* Mn4InAlB4 (Cmmm): PET-OMat-S (machine-learned potential) (remark: doubtful: it relaxed to a cell whose proportions differ from the given one's by over 8%) bulk modulus 187 GPa
* Cd6S3Se2Te (P31m): PET-OMAD-S (machine-learned potential) bulk modulus 53 GPa
* cubic perovskite GeTiO$_{3}$: MACE-MPA-0 (machine-learned potential) bulk modulus 157 GPa
* zinc-blende indium antimonide (F$\bar{4}$3m): PET-OMat-S+D3(BJ) (machine-learned potential) bulk modulus 39 GPa; vs measured: bulk modulus = 46 GPa (zincblende)
* Fe2Co2Ni (I4mm): MACE-MPA-0 (machine-learned potential) bulk modulus 151 GPa
* IrPt$_{2}$NiSi$_{4}$ (Pm): MACE-MPA-0 (machine-learned potential) bulk modulus 190 GPa
* zinc-blende gallium antimonide (F$\bar{4}$3m): r²SCAN bulk modulus 52 GPa; vs measured: bulk modulus = 56.35 GPa (298 K, ultrasonic wave velocities)
* Au (Fm-3m): PBE bulk modulus 142 GPa; vs measured: bulk modulus = 171 GPa (isothermal)
* TaAs (tantalum arsenide) (P6$_{3}$/mmc): PBE bulk modulus 172 GPa
* TaNbV2N4 (Pmm2): PET-OMat-S (machine-learned potential) bulk modulus 330 GPa
* AuCo$_{4}$GaS$_{8}$ (F$\bar{4}$3m): PBE bulk modulus 109 GPa
* B$_{4}$N$_{3}$P (Cm): PBEsol bulk modulus 284 GPa
* Sn$_{5}$GeSi$_{4}$ (Imm2): LDA bulk modulus 63 GPa
* Nb (Im-3m): PBEsol bulk modulus 180 GPa; vs measured: bulk modulus = 171 GPa (isothermal, K' fixed at ultrasonic value, high-pressure X-ray diffraction)
* vanadium dioxide(R): LDA bulk modulus 278 GPa; vs measured: VO2 (monoclinic M1, P21/c): bulk modulus = 213 GPa (300 K, high-pressure powder XRD)
* ZnIn$_{6}$SiN$_{8}$ (Pm): MACE-MPA-0+D3(BJ) (machine-learned potential) bulk modulus 116 GPa